First-principles data

Compound & Symmetry & System & Method & Remark & Result & measured \\
\hline
tetragonal AlGa$_{2}$InP$_{4}$ & P$\bar{4}$2m, No. 111 & - & r2SCAN & - & ΔE$_{f}$ -0.52 eV atom⁻¹ & - \\
orthorhombic magnesium germanium nitride & - & Ta at the Ge position, substitution level 1/8 & HSE06 & - & calculated widest band gap in the vicinity of the Fermi level 3.768 eV; calculated energy of the lowest unoccupied state relative to the highest occupied state 0.292 eV; net μ$_{spin}$ per cell 0.999 Bohr magnetons; max. atomic spin moment m$_{s}$ 0.588 Bohr magnetons & MgGeN2 (Pna21): band gap 4.28 eV (film, optical transmittance) \\
alpha-NbPt$_{3}$ & - & (100) facet, thickness t = 9.1 Å & HSE06 & doubtful: it includes the strain energy of another functional's geometry & surface energy σ 2.01 J/m² & - \\
rhombohedral BaPb$_{3}$ & R$\bar{3}$m, No. 166 & (0001) facet, thickness t = 5.7 Å & optB88-vdW & - & vacuum work function 2.81 eV & - \\
Au8Ga3Sn2 & C2/m & (100) surface, 20.0 Å film & BEEF-vdW & - & calculated electronic band gap 0.00 eV & - \\
rhombohedral CsSrBr$_{3}$ (cesium strontium bromide) & R3c, No. 161 & (11$\bar{2}$0) facet, thickness t = 8.4 Å & PBEsol & - & surface energy σ 0.19 J/m² & - \\
monoclinic AsGa$_{7}$P$_{4}$Sb$_{2}$ & Cm, No. 8 & neutral Ga vacancy defect (site 2 of 7), pure-element reservoirs, 28-atom supercell & BLYP & doubtful: it includes the strain energy of another functional's geometry & formation energy 2.85 eV & - \\
monoclinic Al$_{6}$CoRh$_{2}$Ru$_{3}$ & C2/m, No. 12 & Pt at the Ru position (site 1 of 2), substitution level 1/6 & PET-MAD-S 1.6 (machine-learned potential) & - & ΔE$_{sub}$ -0.96 eV & - \\